r2SCAN run on PbSe [P63/mmc] finished: volume = 35.8 Å3/atom; vs experiment: PbSe (Fm-3m): volume = 28.67 Å³/atom (298 K, diffraction)
MACE-MPA-0 (machine-learned potential) run on GeS [F-43m], at 2 GPa finished: volume = 27.6 Å3/atom; vs experiment: GeS (Pnma) at ambient pressure: volume = 20.48 Å³/atom (diffraction)
PBEsol+D3 run on Li6S2HI [C2] finished: volume = 17.2 Å3/atom
SCAN run on Pt6ZrSi6 [P6/mmm], at 10 GPa finished: volume = 14.4 Å3/atom
LDA run on MnSe [I-4m2], -2% biaxial strain in the (110) plane finished: volume = 21.3 Å3/atom; vs experiment: unstrained MnSe (P63mc): volume = 24.70 Å³/atom (diffraction)
PBE+D3(BJ) run on Ga2NP [Cm], +1% uniaxial strain along [001] finished: volume = 15.8 Å3/atom
MEAM (force field) run on C14 Laves phase Fe2Nb [P63/mmc] finished: volume = 13.6 Å3/atom
vdW-DF-cx run on ordered CsCl0.6Br0.4 [Cmmm], -1% uniaxial strain along [010] finished: volume = 35.3 Å3/atom
PET-OMat-S (machine-learned potential) run on tetragonal PbTiO3 [P4mm] (remark: doubtful: it relaxed to a cell whose proportions differ from the given one's by over 8%) finished: volume = 14.0 Å3/atom; vs experiment: volume = 12.66 Å³/atom (90 K, diffraction)
PBE run on Mn2Co3Ni3 [P-4m2], +2% uniaxial strain along [001] finished: volume = 11.2 Å3/atom
MACE-MPA-0 (machine-learned potential) run on Sr3Ru2SnO9 [Cmmm], +1.5% biaxial strain in the (001) plane finished: volume = 13.3 Å3/atom
r2SCAN run on AlTlAs2 [P4/mmm] (remark: doubtful: it relaxed to a cell whose proportions differ from the given one's by over 8%) finished: volume = 22.5 Å3/atom
PW91 run on Ti3LaBa2O8 [P4/mmm] finished: volume = 13.6 Å3/atom
PET-OMat-S (machine-learned potential) run on HfSi3C2Ge2 [P3m1], at 3 GPa finished: volume = 14.8 Å3/atom
PET-OMat-S (machine-learned potential) run on Sn3ZrS8 [R-3m] finished: volume = 24.3 Å3/atom
PBEsol run on Tl2CuSr2O6 [Cmce], -0.8% uniaxial strain along [010] finished: volume = 14.3 Å3/atom